First-principles data

compound & symmetry & system & measured & method & remark & result \\
\hline
zircon-type TmPO$_4$ & - & - & formation enthalpy -1965 kJ/mol (powder, 298.15 K, oxide-melt solution calorimetry) & HSE06+D3 & - & formation energy -3.3 eV per atom \\
LuAu$_2$ & I4/mmm & - & - & B3LYP & - & formation energy -0.9 eV per atom \\
Co3O4 & Fd-3m & - & volume 9.43 Å³/atom (296 K, diffraction) & vdW-DF2 & - & volume 10 Å³ per atom \\
ZnSb2O6 & P42/mnm & - & band gap 3.31 eV (single crystal, 295 K, UV-vis absorption edge) & B3LYP & - & theoretical least direct gap 2.74 eV \\
Sc$_5$Sn$_3$ & P6$_3$/mcm & - & volume 22.85 Å³/atom (diffraction) & revPBE & - & volume 24 Å³ per atom \\
YCu2 & Imma & - & - & BLYP & - & formation energy -0.4 eV per atom \\
infinite-layer LaNiO$_2$ & - & - & - & HSE & in its own antiferromagnetic order & magnetic moment 0.0 μB per atom \\
RbPb$_2$Cl$_5$ & P2$_1$/c & - & - & r2SCAN+rVV10 & - & lattice constant a 8.969 Å; lattice constant b 7.933 Å; lattice constant c 12.452 Å; cell angle β 90.12 degrees \\
YbVO$_4$ & I4$_1$/amd & - & band gap 3.79 eV (optical absorption) & r2SCAN+D4 & - & theoretical band gap 0.9 eV \\
cubic EuTiO$_3$ & - & - & - & GGA-PBEsol & - & formation energy -3.3 eV per atom \\
Ba$_3$V$_2$O$_8$ & R$\bar{3}$m & - & - & revPBE & - & highest phonon at Γ with LO-TO splitting 891 cm⁻¹ \\
TlCl & Pm-3m & - & electronic permittivity 5.1 (square of refractive index) & HSE & - & electronic permittivity 4.61 \\
CuAl$_2$O$_4$ spinel & - & - & - & DFT-LDA & - & magnetic moment 0.1 μB per atom \\
Pt & Fm-3m & - & - & BLYP & - & magnetic moment 0.0 μB per atom \\
B3 AlSb & - & after r2SCAN+rVV10 structural relaxation & refractive index 3.4 (zincblende, at 785 nm) & r2SCAN with spin-orbit coupling, by independent particles and with the shift to HSE06's gap, at 589 nm & - & refractive index 3.73; birefringence 0.000 \\
HfRh3 & Pm-3m & - & Debye temperature 400 K (Cu3Au type, calorimetric, annealed 3 h at 1700 °C, low-temperature specific heat) & OFR2 & - & longitudinal speed of sound 5.51 km/s; transverse speed of sound 3.05 km/s; Debye temperature 409 K \\